How well do first-principles methods describe elpasolite K2NaCrF6?

### Lattice constant a
| source | value | notes |
|---|---|---|
| experiment | 8.266 Å | elpasolite, X-ray diffraction |
| HSE06 | 8.315 Å | calculated |
| PBE | 8.402 Å | calculated |
| r²SCAN | 8.234 Å | calculated |
| PBE+U | 8.436 Å | calculated |

### Volume
| source | value | notes |
|---|---|---|
| experiment | 14.17 Å³/atom | 293 K, diffraction |
| r²SCAN | 13.95 Å³/atom | calculated |
| r²SCAN+U | 13.98 Å³/atom | calculated |
| PBE | 14.83 Å³/atom | calculated |
| LAK | 13.79 Å³/atom | calculated |
| PBE+U | 15.01 Å³/atom | calculated |
| r²SCAN+rVV10 | 13.69 Å³/atom | calculated |
| PET-OMat-S (machine-learned potential) | 14.99 Å³/atom | calculated |
| BLYP | 14.96 Å³/atom | calculated |
| HSE06 | 14.37 Å³/atom | calculated |
| MACE-MPA-0 (machine-learned potential) | 15.29 Å³/atom | calculated |
| PBEsol | 14.05 Å³/atom | calculated |